DFT results

1. Hf2ZrPdNiCuAl3 in Pm, #6: BEEF-vdW formation energy -0.6 eV/atom
2. disilver dichromate in P-1, #2: r2SCAN+rVV10 (remark: doubtful: the cell isn't fully relaxed) calculated largest spacing between adjacent energy levels near the Fermi level 1.443 eV, calculated energy gap between occupied and unoccupied states 1.443 eV
3. MgHgSi2P4 in I-4, In substituting for Mg, 1 in 8: hybrid DFT (HSE06) (remark: doubtful: it includes the strain energy of another functional's geometry) substitutional energy 2.0 eV
4. BeSb2 in C2/c, #15, Te-on-Sb substitution (site 2 of 5), 1-in-32 replacement: DFT (LDA) calculated energy gap between occupied and unoccupied states 0.000 eV
5. Ba2Ti3Se8 in C2/m, #12, (110) slab, 13.2 Å thick: DFT (r2SCAN) IP 4.7 eV
6. YPt5Pd2 in Pbam, #55, Au-on-Pd substitution, 1-in-8 replacement: r2SCAN+SOC (remark: doubtful: it includes the strain energy of another functional's geometry) substitutional energy 0.2 eV
7. CsCl-type NpAs in Pm-3m, (110) surface, 14.6 Å film: MS-PBEl calculated E_gap 0.0 eV
8. Sc2MnS4 in C2/m, #12: DFT (r2SCAN) max. atomic spin moment ms 4.417 μ_B; vs expt.: Sc2MnS4 (cubic spinel, Fd-3m): ordered moment 5.27 μB (single crystal, for Mn, 1.38 K, single-crystal neutron diffraction refinement)
9. In3GaAl2N6 in C2, #5, (100) slab, 5.0 Å thick: HSEsol calculated Eg (direct) 1.739 eV
10. Hg7Se2Te5 in P1, Cl substituting for Te (site 2 of 5), 1 in 10: DFT (r2SCAN) calculated energy gap between occupied and unoccupied states 0.000 eV
11. Ga2NAs in Pmc2_1, #26, neutral As-on-Ga antisite defect (site 2 of 2), 32-atom supercell: DFT-PBEsol density of states N(E) averaged over approximately EF ± 0.4 eV 0.045 states/eV per atom
12. beta1-Cu3Al in Fm-3m, Cr substituting for Al, 1 in 8: WC density of states N(E) averaged over approximately EF ± 0.4 eV 0.279 states/eV per atom, spin polarisation of the electronic states near the Fermi level -0.83 %, net spin magnetization integrated over the cell 3.923 μ_B, max. atomic spin moment ms 3.520 μ_B